Simulation summary

Compound; Symmetry; Case; Theory; Remark; Result; experimental value
TaMo2Pt intermetallic; Ama2; -; PET-MAD-S 1.6 (machine-learned potential); -; lowest zone-centre optic mode frequency (negative when imaginary) 65.12 cm-1; -
Ga2AlAs3 (gallium aluminum arsenide); P3m1; -; DFT (PBEsol); -; "lowest zone-centre optic mode frequency (negative when imaginary) 54.95 cm-1; directionally averaged lattice thermal conductivity κ_L at 300 K 32.13 W/(m K); lattice thermal conductivity perpendicular to the c axis at 300 K 34.78 W/(m K); lattice thermal conductivity κ_L along c at 300 K 26.83 W/(m K); mean κ_lat of the monoisotopic crystal at T = 300 K 32.55 W/(m K)"; -
Co2IrAl3 intermetallic; P4/mmm; -; r2SCAN meta-GGA; -; lowest zone-centre optic mode frequency (negative when imaginary) 129.8 cm-1; -
Mo2P3 (molybdenum phosphide); P-6m2; -; HSE06 hybrid DFT; -; lowest zone-centre optic mode frequency (negative when imaginary) 151.3 cm-1; -
SrTaP2O8; C2/m; at the lattice parameters of SrVP2O8; DFT (PBEsol); -; lowest zone-centre optic mode frequency (negative when imaginary) -48.37 cm-1; -
elpasolite NaK2AlF6; -; -; r2SCAN meta-GGA; -; "lowest zone-centre optic mode frequency (negative when imaginary) 64.26 cm-1; one-third of the trace of the high-frequency dielectric tensor 1.946; mean long-wavelength refractive index 1.395; birefringence Δn (n_e − n_o) 0.000"; refractive index 1.376 (at 589 nm)
L12 Ni3Ge; -; (111) in-plane biaxial strain of -4.5%, no out-of-plane cell relaxation; CHGNet 0.3.0 (machine-learned potential); -; lowest zone-centre optic mode frequency (negative when imaginary) -108.1 cm-1; -
NaHg2GaS4 (sodium mercury gallium sulfide); I-42m; at the lattice parameters of AgHg2GaS4; PET-OMat-S (machine-learned potential); -; lowest zone-centre optic mode frequency (negative when imaginary) 28.09 cm-1; -
double perovskite LiLa2NbO6; -; applied [001]–[010] shear of +3%; DFT (PBEsol); -; lowest zone-centre optic mode frequency (negative when imaginary) 67.87 cm-1; -
TaAlRu4; F-43m; -; DFT (PBEsol); -; lowest zone-centre optic mode frequency (negative when imaginary) -95.70 cm-1; -
Lu3AsS2; P-3m1; -; PET-OMat-S (machine-learned potential); -; lowest zone-centre optic mode frequency (negative when imaginary) 80.50 cm-1; -
LaSi2Al2; I4/mmm; -; PET-MAD-S 1.6 (machine-learned potential); -; lowest zone-centre optic mode frequency (negative when imaginary) 115.9 cm-1; -
ordered Zr0.5Ti0.5Te2; P2/m; applied [010]–[100] shear of +5.4%; HSE06+D3(BJ); -; lowest zone-centre optic mode frequency (negative when imaginary) 78.75 cm-1; -
BaLa2Se4 (barium lanthanum selenide); Fd-3m; -; r2SCAN meta-GGA; -; "lowest zone-centre optic mode frequency (negative when imaginary) 38.37 cm-1; one-third of the trace of the high-frequency dielectric tensor 4.863; mean long-wavelength refractive index 2.205; birefringence Δn (n_e − n_o) 0.000"; -
Pb2SSe; I41/amd; -; DFT-LDA; -; lowest zone-centre optic mode frequency (negative when imaginary) 39.83 cm-1; -
GaAl3N3As; Pm; +1.6% uniaxial strain parallel to [100]; DFT (PBEsol); -; lowest zone-centre optic mode frequency (negative when imaginary) 87.11 cm-1; -
Ag2CdGeSe2Te2; C2; -1% uniaxial strain parallel to [010]; DFT (PBEsol); -; lowest zone-centre optic mode frequency (negative when imaginary) 27.66 cm-1; -
D022 TaNi3; I4/mmm; -; DFT-LDA; -; lowest zone-centre optic mode frequency (negative when imaginary) 170.8 cm-1; -
Na3F2Cl; P-3m1; -; PET-MAD-S 1.6 (machine-learned potential); -; lowest zone-centre optic mode frequency (negative when imaginary) 114.0 cm-1; -
ScPo; P63/mmc; -; DFT (PBEsol); doubtful: it relaxed to a cell whose proportions differ from the given one's by over 8%; lowest zone-centre optic mode frequency (negative when imaginary) 88.76 cm-1; -
Sn2GeSi5; Cmm2; -; r2SCAN meta-GGA; -; lowest zone-centre optic mode frequency (negative when imaginary) 73.04 cm-1; -
LaAu2Zn2 intermetallic; I4/mmm; +0.5% uniaxial strain parallel to [001]; r2SCAN meta-GGA; -; lowest zone-centre optic mode frequency (negative when imaginary) 51.46 cm-1; -
RaSrSeTe; R3m; -; DFT (PBEsol); -; "lowest zone-centre optic mode frequency (negative when imaginary) 68.03 cm-1; one-third of the trace of the high-frequency dielectric tensor 5.872; mean long-wavelength refractive index 2.423; birefringence Δn (n_e − n_o) 0.012"; -
BaMg3La2 intermetallic; P4/mmm; -; r2SCAN meta-GGA; -; lowest zone-centre optic mode frequency (negative when imaginary) 57.67 cm-1; -